Simulation summary

[PBEsol] monoclinic Ta₂Nb₄CN₂ (C2): calculated VBM–CBM gap = 0.0 eV
[GW (G₀W₀@PBE)] rhombohedral bismuth telluride (Bi₂Te₃) (R3̄m): calculated VBM–CBM gap = 0.5 eV; vs measured: band gap 0.13 eV (tetradymite-type, 300 K)
[PBEsol] monoclinic ScLuTa₂O₈ (P2): calculated VBM–CBM gap = 4.0 eV
[HSE06] cubic tellurium (Te) (Pm3̄m), started as Pm-3m: calculated VBM–CBM gap = 0.0 eV; vs measured: Te (P3121): band gap 0.33 eV (0 K, direct)
[PBEsol] tetragonal Ti₂Ta₂Co₅Ni (P4mm), -2% uniaxial strain along [001]: calculated VBM–CBM gap = 0.0 eV
[HSE06] ordered Sn₀.₅Ge₀.₅Se, freestanding sheet, +3% biaxial strain in its plane: calculated VBM–CBM gap = 1.7 eV
[PBEsol] rhombohedral Mg₂Ge₂N₃Cl₃ (R3), +3.6% biaxial strain in the (10-10) plane: calculated VBM–CBM gap = 1.6 eV
[GW (G₀W₀@PBE)] rhombohedral Cs₂CdSeSO₆ (R3m), at 4.5 GPa: calculated VBM–CBM gap = 5.7 eV
[r²SCAN] cubic titanium orthosilicate (TiSiO₄) (F4̄3m), at 5 GPa: calculated VBM–CBM gap = 4.8 eV
[r2SCAN+rVV10] hexagonal HfCrN₂ (P6̄m2): calculated VBM–CBM gap = 0.0 eV
[rSCAN] hexagonal ordered InGa₀.₅Al₀.₅O₃ (P6̄m2), +2% biaxial strain in the (11-20) plane: calculated VBM–CBM gap = 2.3 eV
[r²SCAN] lead(II) oxide (PbO), freestanding sheet, +2.4% uniaxial strain in its plane, at right angles to a shortest lattice vector, other dimensions held: calculated VBM–CBM gap = 3.2 eV
[HSE06] cubic Pb₂SnTiO₆ (Fm3̄m), at 1.5 GPa: calculated VBM–CBM gap = 4.3 eV
[PBE0] trigonal Al₃AsSb₂ (P3m1), -1.5% biaxial strain in the (11-20) plane: calculated VBM–CBM gap = 1.6 eV
[HSE06@PBE] β-quartz silica, +3% biaxial strain in the (10-10) plane: calculated VBM–CBM gap = 7.2 eV; vs measured: unstrained SiO2 (amorphous, fused silica): band gap 9.0 eV (298 K)
[revTPSS] cubic BaFCl (F4̄3m), on the lattice of SrFCl: calculated VBM–CBM gap = 6.8 eV
[AM05] rhombohedral CaZnPI (R3m): calculated VBM–CBM gap = 1.5 eV
[PBEsol] tetragonal Ba₂TiSnO₆ (P4/mmm): calculated VBM–CBM gap = 1.7 eV
[MS2] tetragonal HfZrCN (P4/mmm): calculated VBM–CBM gap = 0.0 eV
[PBE] hexagonal gallium nitride: calculated VBM–CBM gap = 1.9 eV; vs measured: band gap 3.4 eV (bulk)
[r²SCAN] orthorhombic ordered CrW₀.₅Mo₀.₅N₂ (Pmm2), +0.75% biaxial strain in the (001) plane: calculated VBM–CBM gap = 0.0 eV
[r²SCAN] tetragonal Pb₃ZrNb₂O₉ (P4mm), +1.6% uniaxial strain along [001], other dimensions held: calculated VBM–CBM gap = 0.0 eV
[HSE06] rhombohedral ScIn₂GaO₆ (R3), -1.2% biaxial strain in the (0001) plane: calculated VBM–CBM gap = 3.9 eV
[HSE06@PBE] tetragonal ordered Cd₀.₅Zn₀.₅Se (P4̄m2): calculated VBM–CBM gap = 1.6 eV; vs measured: Cd0.5Zn0.5Se (alloy, F-43m): band gap 2.1 eV (experimental value quoted from Adachi's 2009 compilation)
[HSE06] orthorhombic ordered GaTe₀.₅S₀.₅ (Fmmm), at 3 GPa: calculated VBM–CBM gap = 0.0 eV
[r²SCAN] CdTiO3 (Pm-3m), on the lattice of CdZrO3 (remark: doubtful: the gap is so narrow that the bands may be crossed or inverted): calculated VBM–CBM gap = 0.0 eV; vs measured: unstrained CdTiO3 (phase not stated): band gap 2.8 eV
[LDA] monoclinic CoPd₃Si₄ (Pm): calculated VBM–CBM gap = 0.0 eV
[LDA] tetragonal Cu₂MnSnO₄ (I4̄2m): calculated VBM–CBM gap = 0.0 eV
[PBE0@PBE] ferroelectric orthorhombic hafnium oxide: calculated VBM–CBM gap = 7.0 eV; vs measured: HfO2 (phase not stated): band gap 5.6 eV
[GW (G₀W₀@PBE)] trigonal ordered Mg₀.₂₅Cd₀.₂₅Zn₀.₅O (P3m1), at 8 GPa: calculated VBM–CBM gap = 1.5 eV
[PBE] monoclinic ordered Ge₀.₅Si₂.₅N₄ (Pm), -3% biaxial strain in the (001) plane: calculated VBM–CBM gap = 4.1 eV
[HSEsol] tetragonal MgSnO₂ (P4/nmm): calculated VBM–CBM gap = 2.1 eV